Computed values

Ta10MoW (C2/m, monoclinic), -0.75% biaxial strain parallel to (001)
functional: PET-MAD-S 1.6 (machine-learned potential)
remark: without LO-TO splitting
highest phonon wavenumber at q = 0 (without LO–TO splitting): 183 1/cm

SnGe3S4 (Pm), on the lattice of SnGe3Se4
functional: rVV10
remark: without LO-TO splitting
highest phonon wavenumber at q = 0 (without LO–TO splitting): 304 1/cm

Fr3YF6 (I4/m, tetragonal)
functional: r2SCAN
remark: without LO-TO splitting
highest phonon wavenumber at q = 0 (without LO–TO splitting): 461 1/cm

ScNbO4 (scandium orthoniobate) (Cmc2_1, orthorhombic)
functional: HSE06
remark: without LO-TO splitting
highest phonon wavenumber at q = 0 (without LO–TO splitting): 979 1/cm

CsK3Cl4 (Cmmm, orthorhombic), +1.5% biaxial strain parallel to (010)
functional: r2SCAN
remark: without LO-TO splitting
highest phonon wavenumber at q = 0 (without LO–TO splitting): 160 1/cm

WO3 (tungstia) (P-42_1m, tetragonal), +0.75% biaxial strain parallel to (001)
functional: r2SCAN
remark: without LO-TO splitting
highest phonon wavenumber at q = 0 (without LO–TO splitting): 1050 1/cm

Zn2GaAl2 (I4/mmm, tetragonal)
functional: HSE06
remark: without LO-TO splitting
highest phonon wavenumber at q = 0 (without LO–TO splitting): 314 1/cm

Ge3Se4O2 (P1, triclinic), +1.2% biaxial strain parallel to (010)
functional: r2SCAN
remark: without LO-TO splitting
highest phonon wavenumber at q = 0 (without LO–TO splitting): 790 1/cm

MnNi2 (Fd-3m, cubic)
functional: PBEsol
remark: not the ground state; without LO-TO splitting
highest phonon wavenumber at q = 0 (without LO–TO splitting): 436 1/cm

HgPb2Cl4 (C2/m, monoclinic), lattice fixed to that of HgPb2Br4
functional: rev-vdW-DF2
remark: without LO-TO splitting
highest phonon wavenumber at q = 0 (without LO–TO splitting): 179 1/cm

cinnabar (mercury(II) sulfide), (11-20) in-plane biaxial strain of +1.6%, no out-of-plane cell relaxation
functional: HSE06+D3(BJ)
remark: without LO-TO splitting
highest phonon wavenumber at q = 0 (without LO–TO splitting): 354 1/cm
measured: unstrained HgS (cinnabar, P3121): highest zone-centre phonon 347.6 cm⁻¹ (powder, Raman spectroscopy)

KTaAs2 (I-42d, tetragonal), (001) in-plane biaxial strain of +1.6%, no out-of-plane cell relaxation
functional: r2SCAN
remark: without LO-TO splitting
highest phonon wavenumber at q = 0 (without LO–TO splitting): 298 1/cm

ZrSiC2 (P6_3mc, hexagonal)
functional: PBEsol
remark: without LO-TO splitting
highest phonon wavenumber at q = 0 (without LO–TO splitting): 820 1/cm

VNO2F6 (Cmmm, orthorhombic)
functional: r2SCAN+D3(BJ)-ATM
remark: without LO-TO splitting
highest phonon wavenumber at q = 0 (without LO–TO splitting): 2452 1/cm

CaMnF6 (R-3, rhombohedral), [0001] axis strained uniaxially by -3%
functional: PBEsol
remark: without LO-TO splitting
highest phonon wavenumber at q = 0 (without LO–TO splitting): 631 1/cm

ZnFeP2O7 (P1, triclinic)
functional: SevenNet-l3i5 (machine-learned potential)
remark: without LO-TO splitting
highest phonon wavenumber at q = 0 (without LO–TO splitting): 1090 1/cm

BaTiF6 (barium fluorotitanate) (Fm-3m, cubic)
functional: vdW-DF-cx
remark: without LO-TO splitting
highest phonon wavenumber at q = 0 (without LO–TO splitting): 629 1/cm

LuYO4 (Cm, monoclinic)
functional: PBEsol
remark: without LO-TO splitting
highest phonon wavenumber at q = 0 (without LO–TO splitting): 893 1/cm

K2ThCu2S4 (C2/m, monoclinic), pressure: 3 GPa
functional: HISS
remark: without LO-TO splitting
highest phonon wavenumber at q = 0 (without LO–TO splitting): 331 1/cm

Fe2AlSi (P4/mmm, tetragonal)
functional: MACE-MPA-0 (machine-learned potential)
remark: without LO-TO splitting
highest phonon wavenumber at q = 0 (without LO–TO splitting): 326 1/cm

ScRuNiAl (F-43m, cubic)
functional: GAM
remark: without LO-TO splitting
highest phonon wavenumber at q = 0 (without LO–TO splitting): 314 1/cm

CsMg4PAs2 (P4/mmm, tetragonal), -1% biaxial strain parallel to (100)
functional: MACE-MPA-0 (machine-learned potential)
remark: without LO-TO splitting
highest phonon wavenumber at q = 0 (without LO–TO splitting): 283 1/cm

BeAg2PbTe3Se (P1, triclinic)
functional: PBEsol
remark: without LO-TO splitting
highest phonon wavenumber at q = 0 (without LO–TO splitting): 476 1/cm

HfZr3Ga4Sb4 (I4mm, tetragonal)
functional: r2SCAN
remark: without LO-TO splitting
highest phonon wavenumber at q = 0 (without LO–TO splitting): 219 1/cm

Ta3GaC2 (P6_3/mmc, hexagonal)
functional: PBEsol
remark: without LO-TO splitting
highest phonon wavenumber at q = 0 (without LO–TO splitting): 705 1/cm

zinc-blende gallium mononitride (F-43m, cubic), (110) in-plane biaxial strain of +2.4%, no out-of-plane cell relaxation
functional: PBEsol
remark: without LO-TO splitting
highest phonon wavenumber at q = 0 (without LO–TO splitting): 506 1/cm
measured: unstrained GaN (F-43m): highest zone-centre phonon 552 cm⁻¹

PdSbAs (Pmn2_1, orthorhombic)
functional: SevenNet-0 (machine-learned potential)
remark: doubtful: it relaxed to a cell whose proportions differ from the given one's by over 8%; without LO-TO splitting
highest phonon wavenumber at q = 0 (without LO–TO splitting): 187 1/cm

Ca2SnGeSe4 (P2/m, monoclinic), -1.5% biaxial strain parallel to (001)
functional: PBEsol
remark: without LO-TO splitting
highest phonon wavenumber at q = 0 (without LO–TO splitting): 225 1/cm

hexagonal Mn3Ge, [0001] axis strained uniaxially by -1.5%
functional: r2SCAN
remark: without LO-TO splitting
highest phonon wavenumber at q = 0 (without LO–TO splitting): 274 1/cm

CsK2TlCl4 (P2/m, monoclinic), +0.8% biaxial strain parallel to (001)
functional: r2SCAN
remark: without LO-TO splitting
highest phonon wavenumber at q = 0 (without LO–TO splitting): 155 1/cm

stannite-type Cu2ZnSiTe4, pressure: 6 GPa
functional: optB88-vdW
remark: without LO-TO splitting
highest phonon wavenumber at q = 0 (without LO–TO splitting): 365 1/cm

Ga2Al2As3P (R3m, rhombohedral)
functional: r2SCAN
remark: without LO-TO splitting
highest phonon wavenumber at q = 0 (without LO–TO splitting): 438 1/cm